Calculated properties

MgAl<sub>2</sub> [No. 164], neutral V<sub>Mg</sub> center, 24-atom cell by GGA-PBEsol => average outward displacement of the defect's nearest neighbors -0.022 angstrom, largest atomic shift in the host crystal 0.060 angstrom
B2 YCu, Ag<sub>Cu</sub> center, 1 in 16 by GGA-PBEsol => substitution energy -0.16 eV
Fe3Ni2 [Immm] by MEAM (force field) (remark: doubtful: it relaxed to a cell whose proportions differ from the given one's by over 8%) => frequency of the lowest Γ-point optical mode (negative values denote imaginary frequencies) 122.0 cm-1
Hf<sub>2</sub>Ta<sub>3</sub>C<sub>5</sub> [No. 71], (010)-oriented surface, 9.0 Å film by PET-OMat-S (machine-learned potential) => E<sub>surf</sub> 1.31 J/m²
Co, film with its surfaces parallel to the (111) planes, about 8 Å thick, with Au for the outermost Co by PW91 => total magnetic moment per atom 0.83 μ_B/atom
gamma-P<sub>3</sub>N<sub>5</sub> [No. 44] by r²SCAN => lattice parameter along the a axis 2.611 angstrom, b 12.90 angstrom, lattice constant c 4.420 angstrom [observed: a = 2.613, b = 12.872, c = 4.4 Å (diffraction, on the paper's own axes)]
MgCdZn<sub>2</sub>O<sub>4</sub> [No. 38] by GGA-PBE => compression modulus 104 GPa
BiSb [No. 160], (11-20)-oriented surface, 4.5 Å film by PBE0@PBE (remark: doubtful: the step to a band edge, which was taken from another method's bands, may not hold here) => calculated lowest direct bandgap 0.837 eV